{"compound": "Co1 Ni2 Pt1 Si4", "space_group": "Pm", "system": "gallium dopant on a silicon site (site 2 of 4), 6.25% Ga", "method": "r2SCAN meta-GGA", "density of states N(E) averaged over approximately E_F ± 0.4 eV [states/eV per atom]": 0.276}
{"compound": "(100)-oriented As2 In5 P3 surface", "space_group": "I-4m2", "system": "4.2 Å film", "method": "DFT (PBEsol)", "calculated minimum vertical band gap [eV]": 1.656, "experiment": "As2 In5 P3 (alloy, F-43m): band gap = 0.93 eV (film, 4 K, photoluminescence)"}
{"compound": "FeB-type TiSi", "space_group": "Pnma", "method": "DFT (PBEsol)", "lattice parameter a [Å]": 6.456, "lattice constant b [Å]": 3.620, "c-axis length [Å]": 4.962, "density ρ [g/cm3]": 4.351, "⟨d_NN⟩ [Å]": 2.467, "minimum nearest-neighbour distance [Å]": 2.390, "experiment": "a = 6.55, b = 3.64, c = 4.99 Å (published cell of synthetic TiSi, on the paper's own axes), density = 4.34 g/cm³ (FeB type)"}
{"compound": "Cl3 F1 Na4", "space_group": "Pm-3m", "method": "DFT (PBE)", "remark": "doubtful: the cell and its end members may not have kept one structure", "energy relative to the composition-weighted average of NaF and NaCl in their Fm-3m forms [meV/atom]": 76.21}
{"compound": "Ga2 S1 Se1", "system": "neutral sulfur-on-selenium antisite defect in a sheet, 32-atom cell, from the pure elements", "method": "DFT-LDA", "remark": "doubtful: it includes the strain energy of another functional's geometry", "formation enthalpy [eV]": -0.33}
{"compound": "HfSnS2Se2", "space_group": "Pm", "system": "sheet, 1 layer", "method": "HSE06 hybrid DFT", "remark": "doubtful: the step to a band edge, which was taken from another method's bands, may not hold here", "ionization potential (IP) [eV]": 6.56}
{"compound": "B19 TiAu", "space_group": "Pmma", "system": "(110) surface, 3.6 Å film", "method": "r2SCAN meta-GGA", "magnetic moment [Bohr magnetons per atom]": 0.76}
{"compound": "(11-20)-oriented Ba1 Si2 surface", "space_group": "P6/mmm", "system": "10.3 Å film", "method": "DFT (PBEsol)", "work function φ [eV]": 3.12}
{"compound": "zinc-blende AlAs", "space_group": "F-43m", "method": "PET-MAD-S 1.6 (machine-learned potential)", "highest zone-center phonon frequency of the computed cell [cm-1]": 386.3}
{"compound": "O3 W1", "space_group": "P4/nmm", "system": "neutral copper interstitial, 32-atom cell, O-rich", "method": "DFT (PBE)", "remark": "doubtful: it includes the strain energy of another functional's geometry", "formation enthalpy [eV]": 1.57}
{"compound": "Ir1 Ru1 Si2", "space_group": "P4/mmm", "method": "DFT-LDA", "density of states N(E) averaged over approximately E_F ± 0.4 eV [states/eV per atom]": 0.640}
{"compound": "3R-MoSSe", "system": "freestanding sheet, 1 layer", "method": "PBE+D3(BJ)", "remark": "doubtful", "EA [eV]": 4.30}
{"compound": "LiTi2O4", "space_group": "Imm2", "system": "(010) surface, 10.0 Å film", "method": "DFT (PBEsol)", "remark": "doubtful", "density of states N(E) averaged over approximately E_F ± 0.2 eV [states/eV per atom]": 0.118}
{"compound": "trigonal Te", "space_group": "P3121", "method": "HSE06 hybrid DFT", "calculated minimum vertical band gap [eV]": 0.602, "experiment": "band gap = 0.33 eV"}
{"compound": "S1 Se1 W1", "space_group": "P-6m2", "method": "DFT-LDA", "calculated largest E_g near the Fermi energy [eV]": 0.802, "calculated energy separation between the highest filled and lowest empty states [eV]": 0.802, "experiment": "S1 Se1 W1 (P3m1): optical gap = 1.84 eV (film, 1 layer, photoluminescence band centre)"}
{"compound": "Al1 N2 Nb1", "space_group": "P-3m1", "system": "neutral vacancy on the niobium sublattice, under +2.4% of biaxial strain in the (0001) plane (on the ordered crystal's own axes), 36-atom cell, from the pure elements", "method": "DFT (PBE)", "formation enthalpy [eV]": 1.49}
{"compound": "TaVS5", "space_group": "Pmm2", "system": "sheet, 2 layers", "method": "optB88-vdW", "remark": "doubtful", "work function φ [eV]": 5.82}
{"compound": "2-MnP4", "space_group": "P-1", "system": "(010) surface, 5.4 Å film", "method": "DFT (PBE)", "remark": "doubtful", "γ_surf [J/m²]": 0.91}
{"compound": "AuCoNi2Sn4", "space_group": "P2/m", "method": "r2SCAN meta-GGA", "remark": "doubtful: it includes the strain energy of another functional's geometry", "energy relative to the composition-weighted average of AuNi3Sn4 and AuCo3Sn4 in their P2/m forms [meV/atom]": -13.70}
{"compound": "(101)-oriented La1 Mn2 Si2 surface", "space_group": "I4/mmm", "system": "3.8 Å film", "method": "DFT (PBE)", "⟨d_NN⟩ [Å]": 2.497, "separation of the film's two opposite outermost atomic planes [Å]": 2.796, "minimum nearest-neighbour distance [Å]": 2.348}
{"compound": "Lu2Al2GeSi", "space_group": "Imm2", "method": "DFT (PBEsol)", "density of states N(E) averaged over approximately E_F ± 0.2 eV [states/eV per atom]": 0.193}
{"compound": "NiCuAl2", "space_group": "P4/mmm", "system": "(110) surface, 6.2 Å film", "method": "DFT-LDA", "γ_surf [J/m²]": 1.61}
{"compound": "Mo1 Nb1 S8 W2", "space_group": "P3m1", "method": "r2SCAN+rVV10", "remark": "doubtful", "density of states N(E) averaged over approximately E_F ± 0.4 eV [states/eV per atom]": 0.183}
{"compound": "Mn1 O1", "space_group": "R-3m", "system": "neutral vacancy on the manganese sublattice, 28-atom cell, Mn-rich", "method": "DFT (PBE)", "formation enthalpy [eV]": -0.02}
{"compound": "orthorhombic NiGe", "space_group": "Pnma", "system": "(100) surface, 8.1 Å film", "method": "DFT (PBEsol)", "work function φ [eV]": 4.69}
{"compound": "Ag1 Au2 Pt3", "space_group": "C2", "method": "MACE-MPA-0 (machine-learned potential)", "formation energy per atom [eV per atom]": 0.04}
{"compound": "NaBiS2", "space_group": "R-3m", "system": "neutral S-on-Bi antisite, 28-atom cell", "method": "HSE06+D3(BJ)", "remark": "doubtful", "calculated largest E_g near the Fermi energy [eV]": 1.000, "experiment": "NaBiS2 (alloy, Fm-3m): band gap = 1.4 eV (nanostructure, optical absorption)"}
{"compound": "thortveitite-type Mg2As2O7", "space_group": "C2/m", "method": "DFT (PBE)", "formation energy per atom [eV per atom]": -1.85}
{"compound": "PbZnO2", "space_group": "P3121", "method": "PBE0@PBE", "calculated VBM–CBM gap [eV]": 3.60}
{"compound": "(110)-oriented Ga1 Li2 P1 Te1 surface", "space_group": "P4/mmm", "system": "5.1 Å film", "method": "DFT (PBEsol)", "density of states N(E) averaged over approximately E_F ± 0.2 eV [states/eV per atom]": 0.534}
{"compound": "Ag1 Cu1 I2", "space_group": "P2_1/m", "system": "freestanding sheet, 1 layer", "method": "DFT (PBEsol)", "calculated VBM–CBM gap [eV]": 1.71}
{"compound": "Mg2SiGeO6", "space_group": "R3", "method": "DFT-LDA", "B_0 [GPa]": 204}